{"compound": "Ni2 Si2 Zr1", "space_group": "I4/mmm, #139", "system": "ε_biax = -2% in the (100) plane", "method": "MACE-MPA-0 (machine-learned potential)", "V/N [Å^3/atom]": 13.4, "experiment": "unstrained Ni2 Si2 Zr1 (I4/mmm): volume = 13.61 Å³/atom (diffraction)"}
{"compound": "Hf1 O8 W2", "space_group": "P-3m1, #164", "system": "ε_biax = -1% in the (0001) plane", "method": "r²SCAN+D3(BJ)", "theoretical electronic band gap [eV]": 4.07}